Computed values

rhombohedral elemental antimony | vdW-DF-cx | lattice constant a: 4.336 Å | lattice constant c: 11.153 Å [experiment: a = 4.308, c = 11.274 Å (α, 298 K, average of several determinations, X-ray diffraction)]
zinc orthosilicate-I | MS2 | lattice constant a: 13.943 Å | lattice constant c: 9.276 Å [experiment: a = 13.96, c = 9.34 Å (willemite)]
wolframite-type magnesium tungsten oxide [P2/c] | PBE+D3 | lattice constant a: 4.698 Å | lattice constant b: 5.710 Å | lattice constant c: 4.943 Å | cell angle β: 90.52 degrees [experiment: a = 4.689, b = 5.675, c = 4.928 Å (wolframite, powder x-ray diffraction, on the paper's own axes)]
LaAl [Cmcm] | DFT-HSE06 | lattice constant a: 9.457 Å | lattice constant b: 7.792 Å | lattice constant c: 5.776 Å
Ag₇AsS₆ [P2₁3] | vdW-DF2 | lattice constant a: 11.050 Å [experiment: a = 10.475 Å (diffraction)]
pyrochlore Y2Ti2O7 [Fd-3m] | DFT-PBE | lattice constant a: 10.158 Å [experiment: a = 10.09 Å (pyrochlore, X-ray diffraction)]
zinc disulfide (ZnS₂) [Pa3̄] | DFT-PBE | lattice constant a: 6.001 Å [experiment: a = 5.954 Å]
defect chalcopyrite mercury gallium sulfide | vdW-DF2 | lattice constant a: 5.783 Å | lattice constant c: 10.595 Å [experiment: a = 5.507, c = 10.23 Å (defect chalcopyrite, 298 K)]
Ba₂GaSe₄ [P2₁/c] | r2SCAN0 | lattice constant a: 13.277 Å | lattice constant b: 6.461 Å | lattice constant c: 20.844 Å | cell angle β: 104.26 degrees [experiment: a = 13.239, b = 6.431, c = 20.643 Å (single crystal, single-crystal X-ray diffraction, on the paper's own axes)]
celestine (SrSO4) [Pnma] | BEEF-vdW | lattice constant a: 8.494 Å | lattice constant b: 5.498 Å | lattice constant c: 7.023 Å [experiment: a = 8.377, b = 5.35, c = 6.873 Å (diffraction, on the paper's own axes)]
ThMn12-type titanium dodecaberyllide | DFT-PBE | lattice constant a: 7.322 Å | lattice constant c: 4.155 Å [experiment: a = 7.35, c = 4.19 Å (D2b, alternative cell to larger D2a cell)]
monticellite (CaMgSiO4) [Pnma] | B3LYP | lattice constant a: 11.203 Å | lattice constant b: 6.401 Å | lattice constant c: 4.848 Å [experiment: a = 11.105, b = 6.381, c = 4.821 Å (diffraction, on the paper's own axes)]